Formula  Symmetry  System  Method  Remark  Result  observed
ordered Zn0.2Cd0.8S0.4Te0.6  R3m, #160  -  HSE06 hybrid DFT  -  density 5.338 g/cm³; average nearest-neighbor distance ⟨d_NN⟩ 2.604 Å; length of lattice vector a 4.385 Å; c lattice constant 53.91 Å; ⟨d⟩ from the Zn site to its 4 NNs 2.596 Å  -
GaAl2P3Ge3S3  P31m, #157  -  DFT-LDA  -  electron effective mass m* 0.41 m_0  -
tetragonal MoB  -  +1.6% isotropic strain within the (100) plane  r2SCAN meta-GGA  -  mean atomic volume 10.5 A^3/atom  unstrained MoB (I41/amd): volume 10.23 Å³/atom (diffraction)
VMo2Si6  C222, #21  -  HSE06 hybrid DFT  -  computed E_g 0.00 eV  -
ordered InP0.5As0.25Sb0.25  P3m1, #156  -  DFT (PBEsol)  -  bulk modulus B_0 56 GPa  -
CuAu-ordered Ga0.5Al0.5N  -  -  AM05  -  computed E_g^dir 2.834 eV  -
LaMn2Ge2N  Cmmm  -1% biaxial strain in the (001) plane  HSE03  -  mean atomic volume 16.7 A^3/atom  -
Mo7Ti  P4/mmm, #123  -  DFT (PBEsol)  -  bulk resistivity at room temperature 6.6 μΩ·cm  -
HfTeSe  C2/m, #12  -  DFT (PBEsol)  doubtful: it includes the strain energy of another functional's geometry  E_mix (ref. HfSe2 and HfTe2, both P-3m1) 2.805 meV atom⁻¹  -
BaIrF6  R-3m  +1.5% biaxial strain in the (11-20) plane, other dimensions held  AM05+SOC  doubtful: the run may have ended in a false, metastable or unconverged electronic or spin state  total magnetic moment per atom 0.00 μ_B/atom  -
ZrSi2  Cmcm  +3% uniaxial strain along [100]  WC  -  N(E) within ~0.2 eV of E_F 0.284 states/eV per atom  -
Be2Sn2P3As  C2  -  PET-MAD-S 1.6 (machine-learned potential)  -  ΔH_f -0.28 eV per atom  -
Ag3CuGe2S4Te2  P1, #1  -  SG4  -  E_mix (ref. Ag2GeS2Te and Cu2GeS2Te, both Imm2) 0.197 meV atom⁻¹  -
AlRu4Nb3  I4/mmm, #139  -  DFT (PBEsol)  -  mean atomic volume 14.9 A^3/atom  -
ZnMgCa  I4mm, #107  at the lattice parameters of CaMgCu  r2SCAN meta-GGA  -  300 K lattice-scattering resistivity in the basal plane 14.72 μΩ·cm; phonon-limited resistivity along the c axis at 300 K 12.23 μΩ·cm; electron-phonon coupling strength λ 0.376; electron mean free path at 300 K 9.616 nm  -
SrSb2SnO6  R3, #146  -  DFT (PBEsol)  -  computed E_g 2.91 eV  -
Mg2CdSe3  Cmc21  -  optB88-vdW  -  mean atomic volume 27.5 A^3/atom  -
Co3HoB2  P6/mmm, #191  -  PBEsol+SOC  -  highest spin moment of any atom 3.589 μ_B  Co3HoB2 (phase not stated): ordered moment 5.08 μB (for Ho, 4.5 K, neutron diffraction)
SnPb2Zn2S5  R3m, #160  -  DFT (PBEsol)  -  density 6.455 g/cm³; average nearest-neighbor distance ⟨d_NN⟩ 2.662 Å; length of lattice vector a 3.875 Å; c lattice constant 48.92 Å; ⟨d⟩ from the Zn site to its 6 NNs 2.600 Å  -
Pt2Mo-type Ni2V  Immm, #71  [001] axis strained uniaxially by +3%  PET-OMAD-S (machine-learned potential)  -  mean atomic volume 11.1 A^3/atom  unstrained Ni2V (Immm): volume 11.57 Å³/atom (diffraction)
Al3RhRu3Mo  Amm2, #38  -  DFT (PBEsol)  -  mean atomic volume 13.5 A^3/atom  -
Li5NaCl3Br3  P1, #1  -  DFT (PBEsol)  -  bulk modulus B_0 21 GPa  -
Bi2GeO5  Cmc21, #36  +2% isotropic strain within the (001) plane  r²SCAN+rVV10  -  computed E_g^dir 3.146 eV  Bi2GeO5 (orthorhombic, Cmc21): optical gap 3.35 eV (powder, nanostructure, from absorption edge near 370 nm, nanosheet microflowers, UV-vis diffuse reflectance)
Cu3Rh  P-6m2, #187  -  DFT (PBEsol)  without LO-TO splitting  highest phonon wavenumber at q = 0 (without LO–TO splitting) 262 cm-1  -